r²SCAN+rVV10 predicts that NH₄Zn(NH₃)PO₄ (P2₁/c) has a volume of 8.6 Å³/atom. In experiments on NH4Zn(NH3)PO4 (P21/c), the volume is 8.98 Å³/atom (273 K, diffraction). r2SCAN gives CaFeCoC2 (I-4m2) a volume of 11.5 Å³/atom. r²SCAN+rVV10 gives C18H20CuN6O14 (P-1) a volume of 9.2 Å³/atom. r²SCAN+rVV10 gives C₁₄H₁₁N₃S₂ (P1̄) a volume of 10.0 Å³/atom. r2SCAN gives Ac3CuAl2O9 (P-3m1) a volume of 11.7 Å³/atom. r²SCAN+U predicts that MnVSb₂O₈ (Cmmm) has a volume of 11.2 Å³/atom. r2SCAN gives TiAu3Zn5 (P63/mcm) a volume of 15.6 Å³/atom. r2SCAN gives YPt₄Ga₂Al (R3̄m) a volume of 16.9 Å³/atom.